Calculated properties

DFT-LDA run on Mg2Cd2SSe3 in P3m1 finished: CBM effective mass = 0.14 m_0
rev-vdW-DF2 run on GeS6Sn2 in R-3, #148, at p = 2 GPa finished: directional harmonic mean hole mass ⟨1/m_h*⟩⁻¹ = 0.634 m_0
r2SCAN meta-GGA run on Au3Co2Ti3 in P-62m, #189 finished: average volume per atom = 14.9 Å³ per atom
DFT (PBEsol) run on CoCu2Pt2 in P-3m1, #164, uniaxial [0001] strain of +2.4% (remark: doubtful) finished: spin-orbit-induced magnetic anisotropy energy (positive for an easy axis) = 0.000 meV per atom, magnetocrystalline anisotropy constant K (K > 0 for an easy axis) = -0.001 MJ/m³
HSE06 hybrid DFT run on Cd8Mg2S6Se3Te in Pm, #6 finished: calculated minimum direct band gap = 1.708 eV
r2SCAN meta-GGA run on Ag2HfMgSe4 in I-4, #82 finished: directional harmonic mean hole mass ⟨1/m_h*⟩⁻¹ = 1.169 m_0, G_H = 10.61 GPa, Young's modulus (Voigt–Reuss–Hill average) = 29.70 GPa, stiffness matrix element C11 = 59.77 GPa, stiffness matrix element C12 = 43.60 GPa
DFT (PBEsol) run on FeSi in F-43m finished: crystal density = 4.199 g/cm3, average nearest-neighbor distance ⟨d_NN⟩ = 2.209 angstrom, a-axis lattice constant = 5.101 angstrom, shortest Fe–X distance (X any atom) = 2.209 angstrom [expt.: FeSi (cubic, P213): density = 6.09 g/cm³]
SCAN run on Al4B3As7 in Imm2 finished: directional harmonic mean hole mass ⟨1/m_h*⟩⁻¹ = 0.228 m_0
r2SCAN meta-GGA run on Ag2AlCu2 in Imm2, #44, uniaxial [100] strain of -2% finished: longest Al–X distance (X = first-shell neighbor) = 2.964 angstrom, mean lateral strain ε_lat = 0.965 %
r2SCAN meta-GGA run on Au2Mg3Zn in Cmmm, #65, uniaxial [010] strain of -1% finished: a-axis lattice constant = 4.475 angstrom, unit cell dimension b = 13.38 angstrom, c-axis length = 3.455 angstrom, crystal density = 8.546 g/cm3, average nearest-neighbor distance ⟨d_NN⟩ = 2.798 angstrom, minimum distance from Au to its nearest neighbors = 2.767 angstrom
r2SCAN+rVV10 run on MoSe2Te10Ti4W in Cm, #8 finished: mean density of states in a window of roughly ±0.4 eV centred on E_F = 0.696 states/eV per atom
r2SCAN+rVV10 run on Br2Cl2In2Pb in C2/m, #12, biaxially strained by +2.4% in the (001) plane finished: average volume per atom = 32.7 Å³ per atom
revTPSS run on CoMoSi in P4/nmm, #129 (remark: doubtful: it includes the strain energy of another functional's geometry) finished: enthalpy of formation = -0.49 eV per atom
DFT-LDA run on Co5Ni in Cmmm, #65, uniaxial [100] strain of +1.6% finished: mean density of states in a window of roughly ±0.2 eV centred on E_F = 1.187 states/eV per atom, degree of spin polarisation around E_F = -70.97 %, largest local magnetic moment (spin contribution) = 1.606 μB
PET-OMat-S (machine-learned potential) run on Fe2InSe2 in I4/mmm finished: lowest optical-branch frequency at the BZ center (negative for an imaginary mode) = 34.02 cm-1
SevenNet-0 (machine-learned potential) run on O6ScTaZr in P4_2nm, #102 finished: average volume per atom = 12.6 Å³ per atom
HSE06+D3(BJ) run on C2H12Ga2N2 in P2_1/c, #14, at p = 4 GPa finished: CBM effective mass = 1.37 m_0
PET-OMat-S (machine-learned potential) run on CoIrSc6 in I4/mmm, #139 (remark: without LO-TO splitting) finished: highest-frequency Γ mode without LO–TO splitting = 251 cm-1
optB88-vdW run on AgIn2LiSe4 in Aem2, #39 (remark: doubtful: it includes the strain energy of another functional's geometry) finished: energy per atom referenced to the I-4 atomic arrangement = 34.68 meV per atom
r2SCAN+D3(BJ) run on C24H22N2O4 in P-1, #2 (remark: without LO-TO splitting) finished: highest-frequency Γ mode without LO–TO splitting = 3237 cm-1
HSE06 hybrid DFT run on S3SnSr2 in Immm, #71 finished: average volume per atom = 26.7 Å³ per atom
PET-OMat-S (machine-learned potential) run on AlCuRu in Imma, #74 finished: bulk modulus = 168 GPa
EAM (force field) run on Co5Ni2Pt in I4/mmm, #139 finished: average volume per atom = 11.4 Å³ per atom
PET-OMAD-S (machine-learned potential) run on Al2Ca2MgTl4 in P1, #1 finished: energy per atom referenced to the C2/m atomic arrangement = 14.72 meV per atom
r2SCAN+D3(BJ) run on Bi4O12Ti3 in I4/mmm, #139 finished: average volume per atom = 12.4 Å³ per atom [expt.: Bi4O12Ti3 (Fmmm): volume = 12.97 Å³/atom (diffraction)]
EV93 run on TaNiGa in Cmcm, -1% biaxial strain in the (010) plane finished: mean density of states in a window of roughly ±0.2 eV centred on E_F = 0.430 states/eV per atom
r2SCAN meta-GGA run on Hf4Cr3C2N5 in R3m finished: enthalpy of formation = -1.22 eV per atom
DFT-LDA run on InAl3PSb3 in R3m, on the lattice of GaAl3PSb3 finished: calculated band gap = 0.53 eV
HSE06 hybrid DFT run on AuCuPd2Sn4 in P-31m, #162 finished: calculated band gap = 0.00 eV
BLYP run on CuLu5S2Se6 in R3m, #160 finished: directional harmonic mean hole mass ⟨1/m_h*⟩⁻¹ = 0.832 m_0
r2SCAN meta-GGA run on RbTaBr3 in P63/mmc, on the lattice of RbVBr3 finished: average nearest-neighbor distance ⟨d_NN⟩ = 2.913 angstrom, average distance from the Ta site to its 6 nearest neighbors = 2.710 angstrom
HSE06 hybrid DFT run on AlLaO8Ta2 in P2, #3 finished: calculated band gap = 5.21 eV